Calculated properties

| compound | space group | case | observed | method | remark | volume [Å³/atom] |
|---|---|---|---|---|---|---|
| half-Heusler IrHfAs | - | - | - | DFT-r2SCAN | - | 18.9 |
| In4SiGeS2Te4 | Amm2 | at 1 GPa | - | DFT-r2SCAN | doubtful: this method may have relaxed the cell to another structure than the given one | 26.5 |
| tetragonal zircon bismuth orthovanadate | - | - | volume = 14.63 Å³/atom (diffraction) | DFT-PBEsol | - | 14.3 |
| orthorhombic lutetium(III) sulfide (Lu2S3) | Pnma | - | - | PET-OMat-S+D3(BJ) (machine-learned potential) | - | 19.6 |
| rhombohedral InLaTe2 | R3m | -2% uniaxial deformation along [11-20] | - | DFT (LDA) | - | 34.5 |
| monoclinic ZrSe2Br2 | C2/m | - | - | rVV10 | - | 27.9 |
| tetragonal SnHfO4 | I41/amd | - | - | r2SCAN+D3(BJ) | - | 12.9 |
| trigonal Pt2TiS3Se3 | P3m1 | -1.5% (0001) biaxial strain | - | rVV10 | - | 21.0 |